{"formula": "Sc2Y2GaP5", "sg": "R-3m", "xc": "PET-OMAD-S (machine-learned potential)", "remark": "without LO-TO splitting", "ω_max(Γ) [cm⁻¹]": 340}
{"formula": "CdHg4Se2Te3", "sg": "I-4m2, tetragonal", "xc": "SevenNet-l3i5 (machine-learned potential)", "remark": "without LO-TO splitting", "ω_max(Γ) [cm⁻¹]": 143}
{"formula": "Rh2CoRuAl4", "sg": "R-3m, rhombohedral", "xc": "PET-OMat-S (machine-learned potential)", "remark": "without LO-TO splitting", "ω_max(Γ) [cm⁻¹]": 348}
{"formula": "Lu2TaNbO8", "sg": "P2", "xc": "SevenNet-0 (machine-learned potential)", "remark": "doubtful: it relaxed to a cell whose proportions differ from the given one's by over 8%; without LO-TO splitting", "ω_max(Γ) [cm⁻¹]": 777}
{"formula": "NbZn2Co", "sg": "P4/mmm, tetragonal", "xc": "r2SCAN", "remark": "without LO-TO splitting", "ω_max(Γ) [cm⁻¹]": 290}
{"formula": "Fr4HgP2", "sg": "R-3m, rhombohedral", "xc": "PET-MAD-S 1.6 (machine-learned potential)", "remark": "without LO-TO splitting", "ω_max(Γ) [cm⁻¹]": 329}
{"formula": "Ga7P2As3Sb2", "sg": "Cm, monoclinic", "xc": "PET-MAD-S 1.6+D3(BJ) (machine-learned potential)", "remark": "without LO-TO splitting", "ω_max(Γ) [cm⁻¹]": 361}
{"formula": "Lu4SnSiS2", "sg": "I-4m2, tetragonal", "xc": "SevenNet-0 (machine-learned potential)", "remark": "without LO-TO splitting", "ω_max(Γ) [cm⁻¹]": 277}
{"formula": "In4GaP5", "sg": "I-4, tetragonal", "xc": "PET-OMat-S (machine-learned potential)", "remark": "without LO-TO splitting", "ω_max(Γ) [cm⁻¹]": 338}
{"formula": "LaY2RhPd2Si3", "sg": "Amm2, orthorhombic", "xc": "MACE-MPA-0 (machine-learned potential)", "remark": "without LO-TO splitting", "ω_max(Γ) [cm⁻¹]": 268}
{"formula": "Y2Ni2Si", "sg": "Immm, orthorhombic", "xc": "MACE-MPA-0 (machine-learned potential)", "remark": "without LO-TO splitting", "ω_max(Γ) [cm⁻¹]": 285}
{"formula": "ZnPo", "sg": "P63mc", "xc": "PET-MAD-S 1.6 (machine-learned potential)", "remark": "without LO-TO splitting", "ω_max(Γ) [cm⁻¹]": 162}
{"formula": "Ca10SeSTe8", "sg": "C222, orthorhombic", "xc": "PET-OMat-S (machine-learned potential)", "remark": "doubtful: it relaxed to a cell whose proportions differ from the given one's by over 8%; without LO-TO splitting", "ω_max(Γ) [cm⁻¹]": 289}
{"formula": "Pt2CuZn", "sg": "I4/mmm, tetragonal", "xc": "PET-OMAD-S (machine-learned potential)", "remark": "without LO-TO splitting", "ω_max(Γ) [cm⁻¹]": 219}
{"formula": "GaAlN2", "sg": "C2/m, monoclinic", "xc": "PBEsol", "remark": "without LO-TO splitting", "ω_max(Γ) [cm⁻¹]": 687}
{"formula": "TiSiSe", "sg": "P4/nmm, tetragonal", "xc": "r2SCAN", "remark": "doubtful: it relaxed to a cell whose proportions differ from the given one's by over 8%; without LO-TO splitting", "ω_max(Γ) [cm⁻¹]": 425}
{"formula": "GeNb2C2Sn", "sg": "I-4m2, tetragonal", "xc": "PET-MAD-S 1.6 (machine-learned potential)", "remark": "doubtful: it relaxed to a cell whose proportions differ from the given one's by over 8%; without LO-TO splitting", "ω_max(Γ) [cm⁻¹]": 650}
{"formula": "Ti2PbN", "sg": "R-3m, rhombohedral", "xc": "HSE06", "remark": "without LO-TO splitting", "ω_max(Γ) [cm⁻¹]": 592}
{"formula": "LaZnGa3", "sg": "I-4m2, tetragonal", "xc": "PET-MAD-S 1.6 (machine-learned potential)", "remark": "without LO-TO splitting", "ω_max(Γ) [cm⁻¹]": 221}
{"formula": "LaNi4Ga2Al", "sg": "R-3m, rhombohedral", "xc": "SevenNet-0 (machine-learned potential)", "remark": "without LO-TO splitting", "ω_max(Γ) [cm⁻¹]": 361}
{"formula": "rock-salt RbF", "sg": "Fm-3m", "case": "+2% uniaxial strain along [001]", "xc": "PBEsol+D3(BJ)", "remark": "without LO-TO splitting", "ω_max(Γ) [cm⁻¹]": 171, "observed": "unstrained RbF (Fm-3m): highest zone-centre phonon 156 cm⁻¹ (far-infrared reflection)"}
{"formula": "SnGe3S4", "sg": "Pmmm", "xc": "PET-MAD-S 1.6 (machine-learned potential)", "remark": "without LO-TO splitting", "ω_max(Γ) [cm⁻¹]": 228}
{"formula": "TaMo2", "sg": "Fd-3m, cubic", "xc": "PBEsol", "remark": "without LO-TO splitting", "ω_max(Γ) [cm⁻¹]": 370}
{"formula": "Ti2PBi", "sg": "P63/mmc", "xc": "LDA", "remark": "without LO-TO splitting", "ω_max(Γ) [cm⁻¹]": 428}
{"formula": "C4H10F4GeS2", "sg": "P21/c, monoclinic", "case": "under 1.5 GPa", "xc": "rVV10", "remark": "without LO-TO splitting", "ω_max(Γ) [cm⁻¹]": 3116}
{"formula": "Ti3TaCoAl5", "sg": "P4mm, tetragonal", "xc": "PET-OMat-S (machine-learned potential)", "remark": "without LO-TO splitting", "ω_max(Γ) [cm⁻¹]": 355}
{"formula": "C7H9N", "sg": "C2/c, monoclinic", "case": "under 1.5 GPa", "xc": "r2SCAN+D3(BJ)", "remark": "without LO-TO splitting", "ω_max(Γ) [cm⁻¹]": 3165}
{"formula": "GeSn6C", "sg": "R3m, rhombohedral", "xc": "MACE-MPA-0 (machine-learned potential)", "remark": "without LO-TO splitting", "ω_max(Γ) [cm⁻¹]": 423}
{"formula": "C5H5N3O", "sg": "P-1, triclinic", "case": "under 2 GPa", "xc": "MACE-MPA-0+D3(BJ) (machine-learned potential)", "remark": "without LO-TO splitting", "ω_max(Γ) [cm⁻¹]": 3538}
{"formula": "sodium thioarsenate", "sg": "I-42m, tetragonal", "xc": "PET-OMAD-S (machine-learned potential)", "remark": "doubtful: it relaxed to a cell whose proportions differ from the given one's by over 8%; without LO-TO splitting", "ω_max(Γ) [cm⁻¹]": 402}
{"formula": "C10H6B2F4N4", "sg": "C2/m", "case": "at 6 GPa", "xc": "HSE06+D3(BJ)", "remark": "without LO-TO splitting", "ω_max(Γ) [cm⁻¹]": 3548}
{"formula": "LuZrInAl", "sg": "P4mm, tetragonal", "xc": "PBEsol", "remark": "without LO-TO splitting", "ω_max(Γ) [cm⁻¹]": 286}